Simulation summary

PET-OMat-S (machine-learned potential) predicts that AgGa7 (space group Fm-3m) has a bulk modulus of 55 GPa.
DFT (PBEsol) gives NaIO3 (space group R3m) (remark: doubtful: two programs disagree under PBEsol) a signed birefringence (nε − nω) of -0.120.
rev-vdW-DF2 predicts that W4V2CN5 (space group P3m1) has an electronic density of states near the Fermi level (within about 0.4 eV) of 0.533 states/eV per atom.
LDA+SOC predicts that Hf4CN3 (space group Cmmm) has an electronic density of states near the Fermi level (within about 0.2 eV) of 0.272 states/eV per atom.
rev-vdW-DF2 gives Tl4AgBr3I2 (space group C2/m) a mean atomic volume of 36.6 Å³ per atom.
MACE-MPA-0 (machine-learned potential) gives NaLiBe2P2 (space group P-3m1) (remark: without LO-TO splitting) a highest-frequency Γ mode without LO–TO splitting of 614 cm⁻¹.
optB86b-vdW+U predicts that Zn2AlPN4 (space group I-4) has a theoretical band gap of 3.31 eV.
SevenNet-l3i5 (machine-learned potential) predicts that VSi2 (space group Fddd) (ε_biax = -1% in the (100) plane) has an E_strained − E_unstrained of 2.382 meV/atom and an average in-plane normal stress (+ tensile, − compressive) of -2.998 GPa.
WC predicts that ordered AlP0.5As0.5 (space group P-4m2) has a theoretical band gap of 1.13 eV.
MACE-MPA-0 (machine-learned potential) predicts that SrNi2Si2N (space group I4/mmm) has a GH of 40.25 GPa, a Young's modulus E in the Hill approximation of 104.9 GPa, an elastic stiffness coefficient c11 of 135.5 GPa, an elastic stiffness coefficient c12 of 44.99 GPa, an elastic stiffness coefficient c13 of 70.82 GPa and an elastic stiffness coefficient c33 of 169.5 GPa.
DFT (r2SCAN) gives V6PtZn (space group Pm-3) a formation enthalpy of -0.27 eV/atom.
MACE-MPA-0 (machine-learned potential) predicts that CdSnGeO4 (space group Pmc21) (remark: doubtful: it relaxed to a cell whose proportions differ from the given one's by over 8%; without LO-TO splitting) has a highest-frequency Γ mode without LO–TO splitting of 576 cm⁻¹.
PBEsol on HSE06 bands + spin-orbit coupling predicts that beta-Li3Sb (ε_biax = +2% in the (001) plane) has a spherically averaged electron mobility μn (300 K) of 136.8 cm²/(V s), an electron mobility μn (avg. in strained plane, T = 300 K) of 159.2 cm²/(V s) and an electron mobility perpendicular to the strained plane at 300 K of 91.91 cm²/(V s).
SG4 gives SiH3Br (space group Pmn21) a theoretical direct band gap of 4.571 eV.
DFT (PBEsol) gives ZrMnCoGe (space group F-43m) (ε_biax = -3% in the (001) plane) a minimum optical phonon frequency ω_min at the Γ point (imaginary modes negative) of 185.2 cm⁻¹.
DFT (PBEsol) gives Cu2TiSe3 (space group C2/m) (remark: without LO-TO splitting) a highest-frequency Γ mode without LO–TO splitting of 321 cm⁻¹.
DFT (PBEsol) predicts that Co4Pd (space group C2/m) has an electronic density of states near the Fermi level (within about 0.4 eV) of 1.049 states/eV per atom, an electron spin polarization in an energy window around EF of -64.77 % and a largest single-site spin moment (m_max) of 1.774 μ_B.
DFT-LDA gives Ag2CdGeSe2S2 (space group C2) a mean atomic volume of 23.3 Å³ per atom.
DFT (PBEsol) predicts that ordered Ni5Si0.5Ge0.5 (space group P-1) has an electronic density of states near the Fermi level (within about 0.4 eV) of 1.325 states/eV per atom, an electron spin polarization in an energy window around EF of -10.03 %, a GH of 80.18 GPa, a Young's modulus E in the Hill approximation of 215.5 GPa, a highest phonon frequency at q = 0 for the cell used in the calculation of 317.2 cm⁻¹ and a largest single-site spin moment (m_max) of 0.141 μ_B.
DFT (PBEsol) predicts that Pt2CuAg5 (space group I4/mmm) has a bulk modulus of 159 GPa.
In experiments on LiZnN (F-43m), the volume is 9.67 Å³/atom (diffraction). PET-OMAD-S (machine-learned potential) predicts that Nowotny–Juza LiZnN has a mean atomic volume of 9.5 Å³ per atom.
MN15-L gives YRu2AsSi (space group I4mm) an electronic density of states near the Fermi level (within about 0.2 eV) of 0.328 states/eV per atom.
DFT (PBEsol) gives Sr2HfSe4 (space group Pbam) a minimum optical phonon frequency ω_min at the Γ point (imaginary modes negative) of 13.63 cm⁻¹.
r²SCAN+rVV10 gives NbTa4Mo (space group P3m1) an electronic density of states near the Fermi level (within about 0.2 eV) of 1.073 states/eV per atom.